Simulation summary

Na2HgBi (Cmcm) / SevenNet-0 (machine-learned potential) (remark: doubtful: it relaxed to a cell whose proportions differ from the given one's by over 8%; without LO-TO splitting) / ω_max(Γ) 130 cm^-1
In2Ir2YMg (P-3m1) / r2SCAN (remark: without LO-TO splitting) / ω_max(Γ) 253 cm^-1
zircon-type VYO4, at 6 GPa / PBEsol (remark: without LO-TO splitting) / ω_max(Γ) 933 cm^-1 [experiment: VYO4 (I41/amd) at ambient pressure: highest zone-centre phonon 891 cm⁻¹ (powder, FT-Raman)]
RuMn2C6N6 (P-31m) / PBEsol (remark: not the ground state; without LO-TO splitting) / ω_max(Γ) 2087 cm^-1
AlNbTi (P6_3/mmc) / rev-vdW-DF2 (remark: without LO-TO splitting) / ω_max(Γ) 349 cm^-1
P (P2/m), +1% uniaxial strain along [010] / r²SCAN+D3(BJ) (remark: without LO-TO splitting) / ω_max(Γ) 471 cm^-1 [experiment: unstrained P (orthorhombic A17 black phosphorus, Cmce): highest zone-centre phonon 467 cm⁻¹ (Raman)]
Rb2AsF5 (I4mm) / HSE06 (remark: without LO-TO splitting) / ω_max(Γ) 627 cm^-1
ScIrCu6 (Fm-3m) / PET-MAD-S 1.6 (machine-learned potential) (remark: without LO-TO splitting) / ω_max(Γ) 265 cm^-1
Ca3SiO (Imma), -1% biaxial strain in the (001) plane / PBEsol (remark: without LO-TO splitting) / ω_max(Γ) 404 cm^-1
β-HfBaP2O8 / SevenNet-0+D3(BJ) (machine-learned potential) (remark: without LO-TO splitting) / ω_max(Γ) 1151 cm^-1
Sc2ZnAl3 (R-3m), +1.5% biaxial strain in the (0001) plane, other dimensions held / HSE06 (remark: without LO-TO splitting) / ω_max(Γ) 411 cm^-1
YGe3 (Cmcm), -2% uniaxial strain along [010] / PBEsol (remark: without LO-TO splitting) / ω_max(Γ) 261 cm^-1
ordered Sc0.5Al0.5N (P-4m2), at 1.5 GPa / PBEsol (remark: without LO-TO splitting) / ω_max(Γ) 661 cm^-1
CuNiZrSi2 (I-4m2), +2.4% uniaxial strain along [100], other dimensions held / r2SCAN (remark: without LO-TO splitting) / ω_max(Γ) 490 cm^-1
RbBiSTe (R3m) / PBEsol (remark: without LO-TO splitting) / ω_max(Γ) 205 cm^-1
LiO (P4_2/mnm), -0.8% uniaxial strain along [100] / PET-OMat-S (machine-learned potential) (remark: without LO-TO splitting) / ω_max(Γ) 841 cm^-1 [experiment: unstrained LiO (P63/mmc): highest zone-centre phonon 788 cm⁻¹ (powder, Raman)]
AuTa2 (Fmmm), on the lattice of Ta2Pd / HSE06 (remark: without LO-TO splitting) / ω_max(Γ) 204 cm^-1
ordered Ga0.2Al0.8As0.8Sb0.2 (Imm2) / PBEsol (remark: without LO-TO splitting) / ω_max(Γ) 372 cm^-1
Fe2Pt5Co (I4/mmm) / r2SCAN (remark: without LO-TO splitting) / ω_max(Γ) 236 cm^-1
9R-ZnS / SG4 (remark: without LO-TO splitting) / ω_max(Γ) 337 cm^-1 [experiment: ZnS (F-43m): highest zone-centre phonon 277 cm⁻¹ (Raman scattering at room temperature)]
HfVAl2 (P4/mmm) / MACE-MPA-0 (machine-learned potential) (remark: without LO-TO splitting) / ω_max(Γ) 307 cm^-1
TaAlCa2O6 (Fm-3m), on the lattice of Sr2AlTaO6 / GAM (remark: without LO-TO splitting) / ω_max(Γ) 810 cm^-1
Se5S3 (P1), at 8 GPa / rVV10 (remark: without LO-TO splitting) / ω_max(Γ) 381 cm^-1
Al2Ru4NbTi (P4/mmm) / PBEsol (remark: without LO-TO splitting) / ω_max(Γ) 366 cm^-1
AlNi3 (Fm-3m) / HSE06 (remark: without LO-TO splitting) / ω_max(Γ) 322 cm^-1
ZnRu3 (P-6m2) / PET-OMat-S (machine-learned potential) (remark: without LO-TO splitting) / ω_max(Γ) 282 cm^-1
Sn2Cu2Ni (P-6m2) / HSE06 (remark: without LO-TO splitting) / ω_max(Γ) 236 cm^-1
CuAgS (Cmcm) / PBEsol (remark: without LO-TO splitting) / ω_max(Γ) 312 cm^-1
Y2BaO2 (I4/mmm) / MACE-MPA-0 (machine-learned potential) (remark: without LO-TO splitting) / ω_max(Γ) 429 cm^-1
C4O6 (P2_1/c), at 2 GPa / r²SCAN+D3(BJ) (remark: without LO-TO splitting) / ω_max(Γ) 1920 cm^-1
ZrS3 (P2_1/m) / rev-vdW-DF2 (remark: without LO-TO splitting) / ω_max(Γ) 503 cm^-1 [experiment: highest zone-centre phonon 529 cm⁻¹ (298 K, Ag mode, Raman)]
ScAgGeS4 (I-4) / HSE06 (remark: without LO-TO splitting) / ω_max(Γ) 389 cm^-1